Computed values

[MACE-MPA-0 (machine-learned potential)] In4AlP3SbAs [Cm]: atomic volume = 27.5 Å³ per atom
[r2SCAN meta-GGA] Sc3Au3Zn2Sn [Amm2, orthorhombic]: atomic volume = 18.9 Å³ per atom
[r2SCAN meta-GGA] ordered SrPdSi0.5Ge2.5 [Amm2, orthorhombic]: atomic volume = 20.3 Å³ per atom
[vdW-DF-cx] RuPd3SiGe3 [Pm, monoclinic]: atomic volume = 15.5 Å³ per atom
[PET-OMAD-S (machine-learned potential)] ordered Ba0.5Sr0.5AgZn [P-3m1, trigonal]: atomic volume = 26.3 Å³ per atom
[DFT (PBEsol)] B2 YZn [Pm-3m, cubic]: atomic volume = 21.7 Å³ per atom; vs experiment: volume = 22.56 Å³/atom (diffraction)
[EAM (force field)] Ti4Cu2Al3Pt [Amm2]: atomic volume = 15.9 Å³ per atom
[SevenNet-0 (machine-learned potential)] MoWPt6Cu4 [I4/mmm]: atomic volume = 14.5 Å³ per atom
[r2SCAN meta-GGA] Co7Ga3 [C2/m, monoclinic]: atomic volume = 11.6 Å³ per atom
[DFT (PBEsol)] Fe2PdMn3Ni9 [Imm2, orthorhombic]: atomic volume = 11.2 Å³ per atom
[r2SCAN meta-GGA] FrRbK2BrCl3 [Pm, monoclinic]: atomic volume = 37.1 Å³ per atom
[rev-vdW-DF2] ordered W0.75Mo0.25S1.75Se0.25 [Pm, monoclinic]: atomic volume = 18.3 Å³ per atom
[DFT (PBEsol)] ordered Hf1.5Ti0.5IrAl8 [I4mm, tetragonal]: atomic volume = 16.5 Å³ per atom
[SG4] CaZn2Al2 [I4/mmm, tetragonal]: atomic volume = 18.8 Å³ per atom
[r2SCAN meta-GGA] Ga3AlP2NAs [Pm, monoclinic]: atomic volume = 18.4 Å³ per atom
[MACE-MPA-0 (machine-learned potential)] Ta2RuFe3 [P63/mmc]: atomic volume = 13.8 Å³ per atom